Calculated properties

compound & symmetry & experimental value & theory & remark & formation energy per atom [eV atom⁻¹] \\
\hline
C1 Sc4 Se3 & Cmmm, no. 65 & - & r²SCAN+D3(BJ) & - & -1.69 \\
Ge1 O6 Pb1 Sc2 & R3, no. 146 & - & optB88-vdW & doubtful: it includes the strain energy of another functional's geometry & -2.68 \\
RbN3 & P4/mmm & RbN3 (I4/mcm): formation enthalpy = -0.2929 kJ/mol (thermochemical measurement) & PBEsol & - & -0.20 \\
Cd3 Ga1 In2 P3 Se3 & Cm, no. 8 & - & rMS-RPBEl & - & -0.37 \\
S1 Se3 Sn5 Te1 & I4mm, no. 107 & - & vdW-DF-cx & - & -0.51 \\
SrYIr4 & F-43m & - & rev-vdW-DF2 & - & -0.50 \\
Sn1 Ti2 & P6_3/mmc, no. 194 & - & MS0 & - & -0.44 \\
Al1 Cu2 In1 Se4 & I-42m, no. 121 & - & PBEsol & - & -0.50 \\
O1 Pb1 S1 & P2_12_12, no. 18 & - & GAM & doubtful: it includes the strain energy of another functional's geometry & -0.39 \\
Al1 Au1 Te2 & I-42d, no. 122 & - & SevenNet-l3i5 (machine-learned potential) & - & -0.34 \\
As1 B5 N3 P1 & Imm2, no. 44 & - & PET-OMAD-S (machine-learned potential) & - & -0.42 \\
K2Na2MgZn3P4 & Fmm2 & - & LDA & doubtful: it includes the strain energy of another functional's geometry & -0.47 \\
BaCdCu2Zn & I-4m2 & - & LDA & doubtful: it includes the strain energy of another functional's geometry & -0.03 \\
Sr2Ir2ZnCd3 & Pm & - & PBEsol & - & -0.12 \\
Hg1 Ru1 Zr2 & P4/mmm, no. 123 & - & optB86b-vdW & - & -0.40 \\
Ag1 Zn5 & P-62m, no. 189 & - & HSE06 & - & -0.05 \\
B2 In3 P2 Sb3 & R3m, no. 160 & - & r2SCAN & - & 0.30 \\
Li2CdF6 & Fm-3m & - & LDA & - & -1.89 \\
Cu1 In1 Ni1 & Amm2, no. 38 & - & PBEsol & - & -0.02 \\
Ti2AgB2 & Cmmm & - & PBEsol & - & -0.64 \\
As1 Bi1 Cs4 P2 Sr4 & I4mm, no. 107 & - & PBEsol & - & -0.75 \\
KBiS2 & P-3m1 & - & BEEF-vdW & - & -0.86 \\
C1 Sn11 & P3m1, no. 156 & - & MACE-MPA-0 (machine-learned potential) & - & 0.28 \\
TaHfInC & P-3m1 & - & SCAN & - & -0.64 \\